DFT results

NaSnP in No. 186; HSE06+D3; calculated VBM–CBM gap: 1.1 eV [experiment: optical gap 0.95 eV (from a Tauc plot for an indirect gap, at an unstated temperature, by diffuse reflectance)]
B2CS in R3m; GW (G0W0@r²SCAN); calculated VBM–CBM gap: 2.9 eV
chalcopyrite ZnSnP2 in I-42d; G0W0 with spin-orbit coupling; calculated VBM–CBM gap: 1.7 eV [experiment: band gap 1.66 eV (chalcopyrite, at Γ)]
Ag2HgI2 in No. 12; HSE06 hybrid DFT; calculated VBM–CBM gap: 1.4 eV
YRuO3 in No. 62; HSE06 hybrid DFT; calculated VBM–CBM gap: 1.8 eV [experiment: band gap 0.07 eV (temperature dependence of resistivity)]
ZnInAsSe in No. 160; HSE06 hybrid DFT; calculated VBM–CBM gap: 1.0 eV
PbFCl-type SrClF; HSE06 hybrid DFT; calculated VBM–CBM gap: 7.3 eV
K2SiP2 in No. 72; HSE06 hybrid DFT; calculated VBM–CBM gap: 2.0 eV
ScSbSe3 in No. 11; HSE06 hybrid DFT; calculated VBM–CBM gap: 1.1 eV
AgHgS in No. 14; HSE06 hybrid DFT; calculated VBM–CBM gap: 1.7 eV
MgHg3S4 in P-43m; HSE06 hybrid DFT; calculated VBM–CBM gap: 1.4 eV
MgCdGe2P4 in I-4; HSE06 hybrid DFT; calculated VBM–CBM gap: 2.1 eV